DFT results

PBE0@PBE predicts that In₂GaAlO₆ [R3, rhombohedral] has a theoretical bandgap energy of 4.11 eV.
GGA-PBEsol predicts that Mg₃ZnS₃Se [Pmm2, orthorhombic] (-3% biaxial strain in the (001) plane) has a theoretical bandgap energy of 2.43 eV.
HSE06 gives epsilon-FeSi [P2₁3, cubic] (remark: doubtful: the step to a band edge, which was taken from another method's bands, may not hold here) a theoretical bandgap energy of 1.44 eV. In the lab, it shows a band gap of 0.05 eV (B20 (ε)).
HSE06@PBE gives chalcopyrite MgSiN₂ [I-42d, tetragonal] a theoretical bandgap energy of 4.76 eV. Experimentally, MgSiN2 (wurtzite-type superstructure, orthorhombic, Pna21) has a band gap of 5.6 eV (powder, X-ray absorption and emission spectroscopy).
LDA gives CaSc₂Sn₂ [P4mm, tetragonal] a theoretical bandgap energy of 0.00 eV.
SCAN predicts that Pd₄Al₃Sn [R3, rhombohedral] (on the lattice of Pd4Al3Ge) has a theoretical bandgap energy of 0.00 eV.
r²SCAN gives MoZrTi2Si4 [Pmmm] (on the lattice of HfZrTi2Si4) a theoretical bandgap energy of 0.00 eV.
GLLB-SC predicts that PbCdSe₂ [P3m1, trigonal] has a theoretical bandgap energy of 1.93 eV.
HSE06@PBE predicts that NaLi₂S₃ [Amm2, orthorhombic] has a theoretical bandgap energy of 1.22 eV.
HSE06@PBE gives Cs₂HgI₄ [P2₁, monoclinic] a theoretical bandgap energy of 2.95 eV.
LDA predicts that InGa₃N₂Sb₂ [R3m, rhombohedral] has a theoretical bandgap energy of 0.00 eV.
r²SCAN predicts that a two-dimensional crystal of HfZrS₂Se₂ has a theoretical bandgap energy of 0.86 eV.
r²SCAN gives Pb₄C₃Ge [Amm2, orthorhombic] a theoretical bandgap energy of 0.00 eV.
HSE06@PBE gives In₈Se₇S [P3m1, trigonal] a theoretical bandgap energy of 0.87 eV.
GGA-PBEsol predicts that Mn2NiHgAl4 [Pmmm] has a theoretical bandgap energy of 0.00 eV.
PW91 gives Ga₂Al₂GeO₈ [C2/m, monoclinic] a theoretical bandgap energy of 3.07 eV.
HSE06 predicts that MgZnSiGeO6 [R3] (+3% biaxial strain in the (0001) plane, other dimensions held) has a theoretical bandgap energy of 4.58 eV.
GGA-PBEsol predicts that BaCaHf₂O₆ [P4/mmm, tetragonal] has a theoretical bandgap energy of 3.68 eV.
GGA-PBEsol gives VPO₅ [C2/c, monoclinic] a theoretical bandgap energy of 1.27 eV.
GGA-PBEsol predicts that GaAl₃Sb₄ [Pmm2, orthorhombic] (at 4 GPa) has a theoretical bandgap energy of 0.00 eV.
HSE06+D3(BJ) predicts that MgSn₅O₆ [Cm, monoclinic] (+0.8% uniaxial strain along [010]) has a theoretical bandgap energy of 1.88 eV.
SCAN gives NbP [I41md] (+1% uniaxial strain along [001]) a theoretical bandgap energy of 0.00 eV. In experiments on unstrained NbP (I41md), the band gap is 0 eV (a metal, no gap).
GGA-PBEsol gives IrCo₇ [Fmmm, orthorhombic] a theoretical bandgap energy of 0.00 eV.
GGA-PBEsol gives TaNbC₂ [P-6, hexagonal] (+2.25% uniaxial strain along [0001]) a theoretical bandgap energy of 0.00 eV.